{"compound": "Ag5FCl4", "space_group": "I4/mmm, #139", "system": "-1.2% biaxial strain parallel to (001)", "method": "r²SCAN", "length of lattice vector a [angstrom]": 8.889, "unit-cell parameter c [angstrom]": 5.328, "D_calc [g/cc]": 5.522, "average nearest-neighbor distance [angstrom]": 2.512, "shortest F nearest-neighbour distance [angstrom]": 2.407, "maximum first-shell F–neighbour separation r_max [angstrom]": 2.664}
{"compound": "NiCo2CuSn4", "space_group": "C2/m, #12", "method": "SevenNet-l3i5 (machine-learned potential)", "average volume per atom [Å3/atom]": 17.7}
{"compound": "GeH3BrClF", "space_group": "Pnma", "method": "r2SCAN+rVV10", "remark": "doubtful: the result may have an error that comes from the set-up or the analysis", "me* [m_e]": 2.52}
{"compound": "Sr2V2O7", "space_group": "C2/m", "method": "sX-LDA", "calculated band gap [eV]": 4.90, "expt.": "Sr2V2O7 (P-1): band gap 2.97 eV (powder, UV-visible absorption edge)"}